Formula & Space group & System & Method & Remark & Volume [Å³ per atom] & measured \\
\hline
AuCu3Sn4 & No. 12 & -1.5% biaxial strain in the (001) plane & PET-MAD-S 1.6 (machine-learned potential) & - & 19.5 & - \\
Bi2MnFeO6 & No. 123 & at 4 GPa & DFT (PBE) & - & 11.4 & - \\
Cu3AsS4 & P-43m & - & MACE-MPA-0 (machine-learned potential) & - & 22.6 & Cu3AsS4 (Pmn21): volume = 18.46 Å³/atom (diffraction) \\
Zn3Sb2O8 & No. 14 & - & MACE-MPA-0 (machine-learned potential) & - & 14.2 & - \\
ordered Ta0.4Nb0.6N & No. 12 & at 8 GPa & DFT (PBEsol) & - & 10.3 & - \\
Zr2GeSiO8 & No. 65 & - & DFT (PBEsol) & - & 10.7 & - \\
t-tellurium & - & -0.75% biaxial strain in the (0001) plane & PBE+D3(BJ) & - & 31.7 & unstrained Te (P3221): volume = 33.77 Å³/atom (diffraction) \\
Ni3Pd & No. 166 & - & EAM (force field) & - & 12.1 & - \\
YCd3 & No. 225 & at 1 GPa & r2SCAN+rVV10 & - & 22.0 & YCd3 (Fm-3m) at ambient pressure: volume = 25.45 Å³/atom (diffraction) \\
InAlPAs & P3m1 & +1.5% uniaxial strain along [11-20] & GFN1-xTB (tight binding) & - & 23.4 & - \\
BaSO4 (barium sulphate) & No. 63 & - & DFT (PBEsol) & - & 16.6 & BaSO4 (Pnma): volume = 14.45 Å³/atom (diffraction) \\
Hg3S2Se & No. 164 & - & PET-OMAD-S (machine-learned potential) & - & 21.0 & - \\
θ-tantalum(III) nitride & - & +1.5% biaxial strain in the (0001) plane & r2SCAN meta-GGA & - & 11.1 & unstrained TaN (P-6m2): volume = 10.78 Å³/atom (diffraction) \\
Hf2TiVO8 & No. 12 & -1.6% biaxial strain in the (001) plane & DFT (PBEsol) & - & 11.1 & - \\
PtS2 (platinum disulphide) & No. 164 & - & r2SCAN+rVV10 & doubtful: it relaxed to a cell whose proportions differ from the given one's by over 8% & 18.7 & volume = 18.26 Å³/atom (diffraction) \\
Nb3AsP2 & No. 8 & Cm order with 42% unlike pairs & PET-MAD-S 1.6 (machine-learned potential) & - & 16.5 & - \\
NbW2CN2 & No. 5 & - & DFT (PBEsol) & - & 10.3 & - \\
Cd4GeSiO8 & No. 82 & - & SevenNet-0 (machine-learned potential) & - & 14.8 & - \\
MgZnO2 & R3m & +1.5% biaxial strain in the (0001) plane & rigid-ion Morse (force field) & - & 12.1 & - \\
ordered In0.5Al0.5N & No. 187 & at 16 GPa & SCAN & - & 11.6 & - \\
PbHg2SSe2 & No. 164 & - & PET-OMAD-S (machine-learned potential) & - & 23.5 & - \\
ordered ZnS0.4Se0.6 & No. 119 & - & PET-OMAD-S (machine-learned potential) & - & 21.1 & - \\
Ruddlesden-Popper Sr2ZrO4 & I4/mmm & +1.6% biaxial strain in the (001) plane & rigid-ion Morse (force field) & - & 16.2 & - \\
Ga2AlN2As & P3m1 & +1.2% uniaxial strain along [11-20] & DFT (PBEsol) & - & 14.2 & - \\
ordered HgSe0.5Te0.5 & No. 160 & +1% biaxial strain in the (10-10) plane & MACE-MPA-0+D3(BJ) (machine-learned potential) & - & 32.9 & - \\
LuYAl2O6 & No. 155 & at 6 GPa & r2SCAN meta-GGA & - & 9.7 & - \\
PtPd & No. 141 & - & revPBE & - & 15.6 & - \\
HfNbTi2Si4 & No. 47 & - & DFT (PBE) & - & 15.8 & - \\
K2PtC2 & No. 164 & +3% uniaxial strain along [11-20] & r2SCAN meta-GGA & - & 24.1 & - \\
Nb5Ga13 & No. 65 & -1% uniaxial strain along [001] & PET-OMAD-S (machine-learned potential) & - & 15.6 & unstrained Nb5Ga13 (Cmmm): volume = 15.99 Å³/atom (diffraction) \\
hcp elemental tin & - & started as hcp & GFN1-xTB (tight binding) & - & 20.0 & Sn (I41/amd): volume = 27.06 Å³/atom (298 K, diffraction) \\
rock-salt GaN & Fm-3m & - & MACE-MPA-0 (machine-learned potential) & - & 9.7 & GaN (P63mc): volume = 11.52 Å³/atom (diffraction) \\